According to r2SCAN+U+rVV10, InV(BF$_4$)F$_2$ (space group P1) has a principal component of the electric field gradient at the indium site of -16.3 ×10²¹ V/m², a η of the EFG at In of 0.83, a magnitude of C$_Q$(In) of 304 MHz, a frequency of the uppermost In NQR line of 47.8 MHz, a principal component of the electric field gradient at the vanadium site of 3.83 ×10²¹ V/m² and a η of the EFG at V of 0.39.
At the r2SCAN+U+rVV10 level, KPbCoCl$_5$ (space group C2/c) shows a hole eff. mass (4° from c) of 1.0 m0, a hole effective mass along the b axis of 7.2 m0 and a hole effective mass at 4° from the normal to the bc plane of 16 m0.
Experiment gives Fe3(PO4)2(OH)3 (Pbcn) a volume of 9.81 Å³/atom (diffraction). At the r2SCAN+U level, Fe$_3$(PO$_4$)$_2$(OH)$_3$ (space group Pbcn) shows a volume of 9.9 Å³ per atom.
According to r2SCAN+rVV10, Zr6RuCl15 (space group Im-3m) has a number of electrons in occupied 4d states per Zr atom of 2.6, a number of electrons in occupied 4d states per Ru atom of 7.2, a centroid of the occupied Ru 4d PDOS (E$_F$ = 0) of -2.72 eV, a number of electrons in occupied 3p states per Cl atom of 5.4 and a centroid of the occupied Cl 3p PDOS (E$_F$ = 0) of -4.47 eV.
At the r2SCAN+rVV10 level, C$_{10}$H$_{10}$N$_4$O$_2$ (space group P$\bar{1}$) shows an average net Bader charge per C atom of 0.39 e, an average net Bader charge per H atom of 0.24 e, an average net Bader charge per O atom of -1.00 e and an average net Bader charge per N atom of -1.09 e.
According to DFT (r2SCAN), RhPtCu$_2$ (space group C2/m) has an elastic modulus c$_{44}$ of 118 GPa, an elastic modulus c$_{55}$ of 75.6 GPa, an elastic modulus c$_{66}$ of 57.0 GPa, an elastic modulus c$_{15}$ of 12.8 GPa, an elastic modulus c$_{25}$ of 18.3 GPa and an elastic modulus c$_{35}$ of -37.5 GPa.
At the r2SCAN+rVV10 level, C$_2$H$_6$O$_2$N$_4$ (space group P2$_1$/c) shows a formation enthalpy of -0.36 eV atom⁻¹.
According to DFT (r2SCAN), Mg$_2$Pd$_9$Ag (space group P4/mmm) has an ω$_p$ of 4.93 eV, a √⟨v_F²⟩ of 3.92 ×10⁵ m/s, a ρλ of 10.2 ×10⁻¹⁶ Ω m², a lowest free-carrier plasma energy of 4.78 eV, a largest intraband plasma frequency of 5.00 eV and a ρ$_{0λ}$ along the best axis of 10.0 ×10⁻¹⁶ Ω m².